First-principles data

Crystal, Space group, Case, lab value, Method, Result
Na4KI5, R-3m, -, -, TASK, calculated bandgap energy 6.75 eV
Zr-Mn-Pt compound ZrMnPt2, "P4/mmm, #123", -, -, PBEsol+SOC, net magnetization 0.72 Bohr magnetons per atom
Ga4Al3P4As3, "Imm2, #44", -, -, TASK, m_e* 0.39 mₑ
Sb2STe2, "Cm, #8", -, -, rev-vdW-DF2, m_h* (harmonic average over directions) 0.200 mₑ
Cd-Zn compound Cd6Zn, "R-3, #148", -, -, SevenNet-l3i5 (machine-learned potential), formation energy 0.02 eV atom⁻¹
wurtzite MgTe, P63mc, -4.5% uniaxial strain along [11-20], -, r2SCAN, m_e* 0.19 mₑ
AgAlSe2, P-4m2, -1.5% biaxial strain in the (001) plane, unstrained AgAlSe2 (I-42d): volume = 23.83 Å³/atom (diffraction), r2SCAN+D3(BJ), V/N 23.9 Å^3/atom
TiMn2S6, C2/m, at 2 GPa, -, r2SCAN-L, mean density of states in a window of roughly ±0.2 eV centred on E_F 0.224 states/eV per atom; spin polarisation near the Fermi level -20.27 %; highest spin moment of any atom 2.768 μ_B
tin scandium telluride (SnSc6Te10), "R-3m, #166", -, -, HSEsol, calculated bandgap energy 0.58 eV
Ru-Pt-Al compound RuPtAl2, "P4/mmm, #123", -, -, LDA, mean density of states in a window of roughly ±0.2 eV centred on E_F 0.174 states/eV per atom; mean Fermi velocity ⟨v_F⟩ 7.565 10⁵ m/s
C8H12S4, "P-1, #2", -, -, rVV10, "calculated direct gap E_g,dir 1.379 eV"
TiCuPd, P6/mmm, -, -, r2SCAN, V/N 14.4 Å^3/atom
cesium potassium indium bromide (CsK2InBr4), "I4/mmm, #139", pressure: 2 GPa, -, LDA, m_e* 0.43 mₑ
BaSrCa2Bi2O, "I4mm, #107", -, -, SevenNet-l3i5 (machine-learned potential), lowest optical phonon frequency at Γ (imaginary shown as negative) 41.51 cm⁻¹
lead copper oxide (PbCuO2), "Cmmm, #65", keeping the CaCuO2 lattice, -, N12, mean density of states in a window of roughly ±0.2 eV centred on E_F 0.319 states/eV per atom
lanthanum nickel copper silicide (LaNiCuSi2), "P4/nmm, #129", +0.5% isotropic strain within the (001) plane, -, SevenNet-0 (machine-learned potential), V/N 16.7 Å^3/atom